Simulation summary

Formula, Space group, System, Theory, Remark, Result, experiment
Co₂Fe₂B, "Pmmn, No. 59", -, DFT-r2SCAN, -, density 7.97 g/cm³; energy above competing phases 24 meV/atom; cohesive energy 5.21 eV/atom; states at Fermi level 0.36 per eV per atom, -
IrTa2O7, C2/c, -, r2SCAN+rVV10, -, net moment 0.00 μB per atom, -
CsGaO2, I-42d, -, r2SCAN+rVV10, -, shear modulus 32 GPa; Young's modulus 84 GPa, -
Rb3VS4, I-43m, -, r2SCAN+rVV10, -, net moment 0.00 μB per atom, -
PdPS, "Pbcn, No. 60", -, r2SCAN+rVV10, -, net moment 0.00 μB per atom, -
Al₂Ga₄Te₃S₃, "Cm, No. 8", -, r2SCAN+rVV10, -, density 4.16 g/cm³; energy above competing phases 110 meV/atom; cohesive energy 3.64 eV/atom, -
MnErSi, "P4/nmm, No. 129", -, DFT-r2SCAN, -, density 7.42 g/cm³; states at Fermi level 0.538 per eV per atom, -
Ta₆GeBi, "P4/nmm, No. 129", -, DFT-r2SCAN, -, volume 19.4 Å³ per atom, -
Li₂B₃ON₃, "Pmm2, No. 25", -, DFT-r2SCAN, -, energy of formation -1.18 eV per atom, -
TaFeO₄, "I4₁md, No. 109", -, r2SCAN+U, -, density 7.47 g/cm³; energy above competing phases 18 meV/atom, -
PdIn2Se4, P21/c, -, r2SCAN+rVV10, -, volume 24.6 Å³ per atom, -
FeO, P2, -, r2SCAN+U, -, volume 10.3 Å³ per atom, "FeO (R-3m): volume 10.07 Å³/atom (8 K, diffraction)"
SnRh₄Fe₃, "Im-3m, No. 229", -, DFT-r2SCAN, -, energy of formation -0.25 eV per atom, -
PrB2O4Cl, P21, (021) surface, r2SCAN+rVV10, -, surface energy 1.11 J/m², -
MoCuKS₄, "I-4, No. 82", -, DFT-r2SCAN, -, density 3.10 g/cm³; energy above competing phases 11 meV/atom; cohesive energy 4.01 eV/atom, -
Ru₂N₂F₃, "C2/c, No. 15", -, r2SCAN+rVV10, -, energy of formation -1.15 eV per atom, -
NaLiCdGe, Pnma, (100) surface, DFT-r2SCAN, -, work function 2.09 eV, -
HfBa₂OS₃, "Cmcm, No. 63", -, DFT-r2SCAN, -, volume 24.2 Å³ per atom, -
BaYO₄B, "Pnma, No. 62", -, DFT-HSE06, -, computed band gap 5.50 eV, -
Nb₇Ba₈O₂₄, "P3m1, No. 156", -, DFT-r2SCAN, the magnetic order is undecided, largest atomic moment 0.10 μB; magnetisation 0.01 T; size of the spin polarisation at Fermi level 16 %, -
Fe₇Nb₂Ta₃, "P-3m1, No. 164", -, DFT-r2SCAN, -, net moment 0.00 μB per atom, -
SnCoF₄, "P2₁/c, No. 14", -, r2SCAN+U+rVV10, -, energy of formation -2.37 eV per atom, -
NbAlInTe₅, "P1, No. 1", -, r2SCAN+rVV10, -, volume 32.5 Å³ per atom, -
MnNH·NH₃, "P2₁/c, No. 14", -, r2SCAN+U+rVV10, -, net moment 0.00 μB per atom, -